DFT results

VAg3Te4 (P-43m), biaxially strained by +2% in the (110) plane / HSE06 hybrid DFT / crystallographic density Dx: 5.249 g cm⁻³ / mean nearest-neighbor separation: 2.639 Å / min. Ag–1NN distance: 2.750 Å / maximum first-shell Ag–neighbour separation r_max: 2.768 Å / lattice strain perpendicular to the (110) planes: -1.791 %
In3PtCe (I4mm) / DFT (PBEsol) / crystallographic density Dx: 9.621 g cm⁻³ / mean nearest-neighbor separation: 2.779 Å / average bond length from Ce to its 12 closest atoms: 3.398 Å
Co2SbAsTe2 (P21) / HSE06 hybrid DFT / crystallographic density Dx: 8.326 g cm⁻³ / mean nearest-neighbor separation: 2.495 Å / unit-cell parameter a: 6.094 Å / b-axis lattice constant: 6.098 Å / lattice parameter c: 6.117 Å / conventional-cell β: 90.58 degrees
ReW2TaP4 (C2) / r2SCAN meta-GGA / crystallographic density Dx: 12.19 g cm⁻³ / mean nearest-neighbor separation: 2.445 Å / unit-cell parameter a: 7.179 Å / b-axis lattice constant: 5.629 Å / lattice parameter c: 6.498 Å / conventional-cell β: 117.0 degrees
ordered Cs0.75Rb1.25S (Pm) / HSE06 hybrid DFT / crystallographic density Dx: 3.442 g cm⁻³ / mean nearest-neighbor separation: 3.348 Å / unit-cell parameter a: 8.503 Å / b-axis lattice constant: 5.254 Å / lattice parameter c: 10.31 Å / conventional-cell β: 90.17 degrees
PtB (platinum monoboride) (Cmcm) / r2SCAN meta-GGA / crystallographic density Dx: 15.81 g cm⁻³ / mean nearest-neighbor separation: 1.994 Å / unit-cell parameter a: 3.530 Å / b-axis lattice constant: 7.530 Å / lattice parameter c: 3.255 Å / average nearest-neighbor distance at the 7-coordinate Pt site: 2.437 Å [measured: PtB (P63/mmc): density 17.253 g/cm³ (X-ray)]
K2WO4 (potassium orthotungstate) (I-42m) / HSE06 hybrid DFT / crystallographic density Dx: 2.957 g cm⁻³ / mean nearest-neighbor separation: 2.035 Å / unit-cell parameter a: 6.329 Å / lattice parameter c: 9.142 Å / average nearest-neighbor distance at the 4-coordinate K site: 2.688 Å [measured: K2WO4 (monoclinic, C2/m): density 4.208 g/cm³]
CuInCa2P2 (P-6m2) / r2SCAN meta-GGA / crystallographic density Dx: 4.106 g cm⁻³ / mean nearest-neighbor separation: 2.658 Å / unit-cell parameter a: 4.227 Å / lattice parameter c: 8.375 Å / average nearest-neighbor distance at the 3-coordinate In site: 2.441 Å
ScSi2 (scandium disilicide) (I41/amd) / DFT (PBEsol) / crystallographic density Dx: 3.302 g cm⁻³ / mean nearest-neighbor separation: 2.492 Å / unit-cell parameter a: 3.673 Å / lattice parameter c: 15.07 Å / average nearest-neighbor distance at the 12-coordinate Sc site: 2.960 Å
Ag2BeGeS4 (I-42m) / HSE06 hybrid DFT / crystallographic density Dx: 4.451 g cm⁻³ / mean nearest-neighbor separation: 2.258 Å / unit-cell parameter a: 5.074 Å / lattice parameter c: 12.33 Å / average nearest-neighbor distance at the 4-coordinate Ge site: 2.241 Å
CsNaTe (P-6m2) / r2SCAN meta-GGA / crystallographic density Dx: 3.620 g cm⁻³ / mean nearest-neighbor separation: 3.375 Å / unit-cell parameter a: 5.236 Å / lattice parameter c: 5.478 Å / average nearest-neighbor distance at the 3-coordinate Te site: 3.023 Å
CaSrNCl (P-3m1) / r2SCAN meta-GGA / crystallographic density Dx: 3.510 g cm⁻³ / mean nearest-neighbor separation: 2.637 Å / unit-cell parameter a: 3.756 Å / lattice parameter c: 13.72 Å / average nearest-neighbor distance at the 6-coordinate Cl site: 3.050 Å
Zn2Pt (P-3m1) / r2SCAN meta-GGA / crystallographic density Dx: 12.37 g cm⁻³ / mean nearest-neighbor separation: 2.649 Å / unit-cell parameter a: 2.827 Å / lattice parameter c: 6.318 Å / average nearest-neighbor distance at the 12-coordinate Zn site: 2.750 Å
Mg2SnO4 (magnesium orthostannate) (Cmc21) / r2SCAN meta-GGA / crystallographic density Dx: 5.150 g cm⁻³ / mean nearest-neighbor separation: 2.053 Å / unit-cell parameter a: 3.001 Å / b-axis lattice constant: 9.909 Å / lattice parameter c: 10.03 Å / average nearest-neighbor distance at the 6-coordinate Sn site: 2.077 Å [measured: Mg2SnO4 (Fd-3m): density 4.74 g/cm³]
Cu2Zn3 (R-3m) / r2SCAN meta-GGA / crystallographic density Dx: 8.439 g cm⁻³ / mean nearest-neighbor separation: 2.519 Å / unit-cell parameter a: 4.148 Å / lattice parameter c: 12.81 Å / average nearest-neighbor distance at the 14-coordinate Cu site: 2.716 Å
Hf2SbS (R3m) / r2SCAN meta-GGA / crystallographic density Dx: 10.53 g cm⁻³ / mean nearest-neighbor separation: 2.634 Å / unit-cell parameter a: 3.737 Å / lattice parameter c: 19.98 Å / average nearest-neighbor distance at the 3-coordinate Hf site: 2.545 Å
RuHf2Si2 (Immm) / r2SCAN meta-GGA / crystallographic density Dx: 10.53 g cm⁻³ / mean nearest-neighbor separation: 2.539 Å / unit-cell parameter a: 3.817 Å / b-axis lattice constant: 5.229 Å / lattice parameter c: 8.121 Å / average nearest-neighbor distance at the 4-coordinate Ru site: 2.381 Å
WSrBa2O6 (C2/m) / r2SCAN meta-GGA / crystallographic density Dx: 6.731 g cm⁻³ / mean nearest-neighbor separation: 2.131 Å / unit-cell parameter a: 10.44 Å / b-axis lattice constant: 6.036 Å / lattice parameter c: 6.138 Å / conventional-cell β: 125.0 degrees
WTeCl4 (P-1) / r²SCAN+D3(BJ) / crystallographic density Dx: 4.527 g cm⁻³ / mean nearest-neighbor separation: 2.328 Å / unit-cell parameter a: 6.072 Å / b-axis lattice constant: 7.125 Å / lattice parameter c: 8.423 Å / avg. 1NN shell distance (Te site): 2.445 Å
As2ZrO5 (Cmc21) / r2SCAN meta-GGA / crystallographic density Dx: 4.419 g cm⁻³ / mean nearest-neighbor separation: 1.833 Å / unit-cell parameter a: 18.89 Å / b-axis lattice constant: 4.843 Å / lattice parameter c: 5.277 Å / average nearest-neighbor distance at the 6-coordinate As site: 2.474 Å
PbNb2O6 (lead niobate) (C2/m) / HSE06 hybrid DFT / crystallographic density Dx: 6.080 g cm⁻³ / mean nearest-neighbor separation: 1.934 Å / unit-cell parameter a: 10.01 Å / b-axis lattice constant: 3.850 Å / lattice parameter c: 7.591 Å / conventional-cell β: 114.0 degrees [measured: PbNb2O6 (phase not stated): density 6.6 g/cm³ (298 K)]
PbC2Si5 (Cm) / r2SCAN meta-GGA / crystallographic density Dx: 4.779 g cm⁻³ / mean nearest-neighbor separation: 2.085 Å / unit-cell parameter a: 11.28 Å / b-axis lattice constant: 3.131 Å / lattice parameter c: 7.388 Å / conventional-cell β: 98.25 degrees
ThLi2GeSe2S2 (P2/m) / HSE06 hybrid DFT / crystallographic density Dx: 5.043 g cm⁻³ / mean nearest-neighbor separation: 2.732 Å / unit-cell parameter a: 6.634 Å / b-axis lattice constant: 4.089 Å / lattice parameter c: 6.940 Å / conventional-cell β: 109.0 degrees
MoB3 (molybdenum triboride) (R-3m) / r2SCAN meta-GGA / crystallographic density Dx: 5.829 g cm⁻³ / mean nearest-neighbor separation: 1.871 Å / unit-cell parameter a: 5.205 Å / lattice parameter c: 9.353 Å / average nearest-neighbor distance at the 12-coordinate Mo site: 2.334 Å
WSn2S5Se (P3m1) / r²SCAN+rVV10 / crystallographic density Dx: 5.583 g cm⁻³ / mean nearest-neighbor separation: 2.532 Å / unit-cell parameter a: 3.562 Å / lattice parameter c: 17.88 Å / average nearest-neighbor distance at the 6-coordinate W site: 2.473 Å
InCuNiHf (F-43m), biaxially strained by -3% in the (001) plane / r2SCAN meta-GGA / crystallographic density Dx: 11.34 g cm⁻³ / mean nearest-neighbor separation: 2.707 Å / min. Ni–1NN distance: 2.707 Å / maximum first-shell Ni–neighbour separation r_max: 2.707 Å / lattice strain perpendicular to the (001) planes: 4.287 %
VTaC2 (Pmmn) / r2SCAN meta-GGA / crystallographic density Dx: 10.49 g cm⁻³ / mean nearest-neighbor separation: 2.121 Å / unit-cell parameter a: 3.065 Å / b-axis lattice constant: 4.332 Å / lattice parameter c: 6.101 Å / average nearest-neighbor distance at the 6-coordinate V site: 2.141 Å
PdNiMo2Ti8 (I4/mmm) / r2SCAN meta-GGA / crystallographic density Dx: 6.530 g cm⁻³ / mean nearest-neighbor separation: 2.689 Å / unit-cell parameter a: 4.442 Å / lattice parameter c: 19.07 Å / average nearest-neighbor distance at the 8-coordinate Pd site: 2.689 Å
Rb2ZnI3Cl (Immm) / r2SCAN meta-GGA / crystallographic density Dx: 4.087 g cm⁻³ / mean nearest-neighbor separation: 2.977 Å / unit-cell parameter a: 5.092 Å / b-axis lattice constant: 5.706 Å / lattice parameter c: 18.25 Å / average nearest-neighbor distance at the 2-coordinate Zn site: 2.546 Å
LiMgPdSn-type GaCoFeCr / r2SCAN meta-GGA (remark: doubtful: the cells may be in different spin or electronic states, so their differences needn't come from the stated change) / crystallographic density Dx: 8.376 g cm⁻³ / mean nearest-neighbor separation: 2.479 Å / unit-cell parameter a: 5.724 Å / average nearest-neighbor distance at the 8-coordinate Ga site: 2.479 Å [measured: a = 5.79 Å (polycrystal, 295 K, X-ray diffraction)]
TaSi (I41md) / r2SCAN meta-GGA / crystallographic density Dx: 10.26 g cm⁻³ / mean nearest-neighbor separation: 2.571 Å / unit-cell parameter a: 3.397 Å / lattice parameter c: 11.73 Å / average nearest-neighbor distance at the 6-coordinate Si site: 2.592 Å
Zn2SrBaSiGe (P3m1) / r2SCAN meta-GGA / crystallographic density Dx: 4.924 g cm⁻³ / mean nearest-neighbor separation: 2.813 Å / unit-cell parameter a: 4.344 Å / lattice parameter c: 9.421 Å / average nearest-neighbor distance at the 3-coordinate Ge site: 2.508 Å